Simulation summary

HSE06@PBE predicts that CaSbAsO6 (space group P312) has a computed band gap of 5.04 eV. PBE+D3(BJ) predicts that a P-for-Te substitution (6-fold site) in pilsenite (Bi4Te3) (space group R-3m) (16.7% P substitution) (remark: doubtful) has a cell parameter along the c axis of 41.61 Å. LDA predicts that a neutral S self-interstitial in PbCdSSe (space group R3m) (28-site supercell, all Δμ = 0 relative to the elemental phases) (remark: doubtful: it includes the strain energy of another functional's geometry) has a formation enthalpy of 0.37 eV. PBEsol predicts that KCuS2 (space group Cmcm) has a ΔH_f of -0.56 eV per atom. PBE gives a (111) surface slab of Al3Co (approximately 11 Å thick, with In on the outermost Al sites) an electron work function of 3.66 eV. PBE+D2 predicts that a sheet of Cu2SO has a computed band gap of 0.00 eV. LDA gives PbCaTi2O6 (space group I-42m) a ΔH_f of -3.21 eV per atom. PBE gives ZrSiS (100) (space group P4/nmm) (10.5 Å thick film) an electron work function of 4.60 eV. PET-OMat-S (machine-learned potential) predicts that a neutral Cd vacancy (site 2 of 8) in ordered CdS0.5Se0.5 (space group Pm) (32-site supercell, all Δμ = 0 relative to the elemental phases) has a formation enthalpy of 3.61 eV. LDA predicts that CdTiCl6 (space group C2) has a B_0 of 17 GPa. PBE predicts that IrRh5 (space group C2/m) has a cell volume per atom of 14.1 Å3/atom. PBE predicts that PbSn4Se5 (110) (space group I4/mmm) (12.0 Å thick film) (remark: doubtful: it includes the strain energy of another functional's geometry) has a surface energy σ of 0.07 J m-2. PBEsol gives a neutral Mn vacancy in MnIn2O4 (space group Fd-3m) (28 atoms/cell) (remark: doubtful: the moment doesn't fit the electron count, so bands are partly filled on this k-mesh) a total magnetic moment per cell of 6.341 μ_B and a largest atomic spin magnetic moment of 4.279 μ_B. r2SCAN predicts that CaAl2Si2-type BaCd2As2 (space group P-3m1) has a computed band gap of 0.72 eV. In experiments on it, the band gap is 0.73 eV (powder, photoluminescence). rev-vdW-DF2 gives an Al-for-Sn substitution in ZrSnSSe3 (space group P3m1) (site fraction 1/4) a substitutional energy of -0.66 eV. SevenNet-0 (machine-learned potential) gives CuSe (10-10) (space group P6_3/mmc) (6.7 Å thick film) a surface energy σ of 0.25 J m-2. SevenNet-0 (machine-learned potential) predicts that ZrCu2Cd (space group Fm-3m) has a cell volume per atom of 16.4 Å3/atom. SevenNet-l3i5 (machine-learned potential) predicts that a neutral O vacancy (next to 1 Cu and 3 In) in CuInAlO4 (space group R3m) (28-atom cell, from the pure elements) has a formation enthalpy of 3.18 eV. PBE+D3(BJ) predicts that GaAl2As3 (100) (space group Imm2) (8.1 Å thick film) has an ionization potential (IP) of 5.23 eV. PET-OMat-S (machine-learned potential) predicts that CoIr (space group P4/mmm) has a B_0 of 222 GPa. r2SCAN gives a neutral Ti vacancy (next to 2 C and 4 N) in Ti6CN5 (space group P-1) (24-site supercell, all Δμ = 0 relative to the elemental phases) a formation enthalpy of 4.63 eV. PW91 predicts that fluorite-type NiSi2 (111) (15.6 Å thick film) (remark: doubtful: it includes the strain energy of another functional's geometry) has a surface energy σ of 0.96 J m-2. LDA gives a Ta-for-Sn substitution in SnSi2Ge3 (space group Cm) (site fraction 1/5) (remark: doubtful: the moment doesn't fit the electron count, so bands are partly filled on this k-mesh) a total magnetic moment per cell of 0.856 μ_B and a largest atomic spin magnetic moment of 0.424 μ_B. PBE predicts that the (11-20) surface of TaNbN2 (space group P-6m2) (4.4 Å film) has an average DOS within approximately ±0.2 eV of the Fermi level of 0.864 states/eV per atom. PBEsol gives MoB-type WB (110) (4.4 Å thick film) a surface energy σ of 2.79 J m-2. PBE gives ordered Si0.5Ge0.5 (010) (space group Imm2) (H-passivated thin film, t = 17.8 Å) an ionization potential (IP) of 4.47 eV. PBE gives CoPtNi (001) (space group P2/m) (6.4 Å thick film) an electron work function of 4.99 eV. HSE06 gives a (001) surface slab of ordered Zr0.5Ti0.5O2 (thickness ≈ 8 Å, indexed as {001} in the underlying tetragonal cell) a CBM depth below vacuum of 3.25 eV. LDA predicts that the (110) surface of Fe3Co2Pt (space group P4/mmm) (7.8 Å film) has an electron work function of 4.84 eV. r2SCAN predicts that neutral H in an interstitial position in Si3Ge2Sn (space group P3m1) (24 atoms/cell) (remark: doubtful) has a total magnetic moment per cell of 0.326 μ_B and a largest atomic spin magnetic moment of 0.046 μ_B. LDA gives ZrCo6Si5Ge (space group P6mm) a formation energy referenced to the P6/mmm phases of ZrCo6Ge6 and ZrCo6Si6 of -8.599 meV atom⁻¹. PET-OMAD-S (machine-learned potential) gives ordered Mg0.25Zn0.75S0.75Se0.25 (space group R3m) a cell volume per atom of 20.8 Å3/atom.